First-principles data

When the (001) surface of Ruddlesden-Popper Ba2SnO4 [I4/mmm] (13.2 Å film) is calculated with DFT (LDA), the calculated minimum direct energy gap is 2.759 eV.

We ran HSE06@PBE on the (11-20) surface of MgCdS2 [R-3m] (11.4 Å film) and found that its calculated minimum direct energy gap is 1.818 eV.

When the (11-20) surface of ScCuS2 [P3m1] (5.6 Å film) is calculated with DFT-HSE06, the calculated minimum direct energy gap is 2.184 eV. When bulk ScCuS2 (P3m1) is measured, the smallest direct gap is 2.3 eV (optical absorption).

We ran HSE06@PBE on a two-dimensional (2D) nanosheet of 10H-plumbous iodide (3 ML) and found that its calculated minimum direct energy gap is 3.011 eV. When PbI2 (R-3m) is measured, the band gap is 2.98 eV (film, 1 layer, scanning tunnelling spectroscopy).